β-magnesium molybdate, gap: G0W0, wavelength: 589, thickness: 500 / an independent-particle absorption spectrum (r2SCAN, shifted to G0W0's gap) / calculated absorption onset relative to the band gap 0.12 eV / index of refraction at 589 nm 1.85 / birefringence at 589 nm 0.028; vs experimental value: refractive index 1.84 (powder, at 589 nm, greatest principal value, grain immersion in white light)
ZnGa2GeN4 (Pmn21, No. 31) / an independent-particle absorption spectrum (r2SCAN, shifted to HSE06's gap) / calculated absorption onset relative to the band gap 0.03 eV / birefringence at 589 nm 0.024 / index of refraction at 589 nm 2.27
LiZnGaSe3 (Cm, No. 8) / an independent-particle absorption spectrum (r2SCAN+rVV10, shifted to HSE06's gap) / calculated absorption onset relative to the band gap 0.20 eV / birefringence at 589 nm 0.008 / index of refraction at 589 nm 2.54
MnZrO3 (R3c, No. 161), gap: own, wavelength: 370, thickness: 500 / r²SCAN / calculated absorption onset relative to the band gap 0.04 eV / index of refraction at 370 nm 2.24 / birefringence at 370 nm 0.203
Pr2CuFeO6 (P21/c, No. 14), gap: HSE06, wavelength: 589, thickness: 30 / an independent-particle absorption spectrum (r2SCAN+U, shifted to HSE06's gap) (remark: 4f levels left out) / calculated absorption onset relative to the band gap 0.43 eV / index of refraction at 589 nm 3.31 / birefringence at 589 nm 0.552
Bi3AsTe6 (R3m) / an independent-particle absorption spectrum (r2SCAN, shifted to HSE06's gap) / calculated absorption onset relative to the band gap 0.18 eV / birefringence at 589 nm 0.124 / index of refraction at 589 nm 6.82
Bi2Si3O9 (P63/m, No. 176) / an independent-particle absorption spectrum (r2SCAN, shifted to HSE06's gap) / calculated absorption onset relative to the band gap 0.68 eV / birefringence at 589 nm 0.041 / index of refraction at 589 nm 1.83
Bi2O3 (bismuth(III) oxide) (Pccn, No. 56) / an independent-particle absorption spectrum (r2SCAN, shifted to HSE06's gap) / calculated absorption onset relative to the band gap 0.57 eV / birefringence at 589 nm 0.134 / index of refraction at 589 nm 2.26; vs experimental value: Bi2O3 (α (bismite), P21/c): refractive index 2.42 (at 589 nm)